NiB (Pnma) by PBEsol -> average volume per atom 7.9 Å³ per atom; vs experimental value: NiB (Cmcm): volume 8.02 Å³/atom (diffraction)
A-type scandium(III) oxide by PBEsol -> average volume per atom 10.9 Å³ per atom; vs experimental value: Sc2O3 (Ia-3): volume 11.96 Å³/atom (diffraction)
SiGe3O8 (No. 5) by PBEsol -> average volume per atom 14.6 Å³ per atom
Sr3ZrSn2O9 (No. 65) by MACE-MPA-0 (machine-learned potential) -> average volume per atom 14.2 Å³ per atom